First-principles data

Experiment gives MnSO4 (Cmcm) an ordered moment of 4.8 μB (for Mn, 4.2 K, neutron powder diffraction). With WC, we obtain for MnSO4 [Cmcm, no. 63] (ferromagnetically ordered) a largest on-site spin moment of 4.428 Bohr magnetons.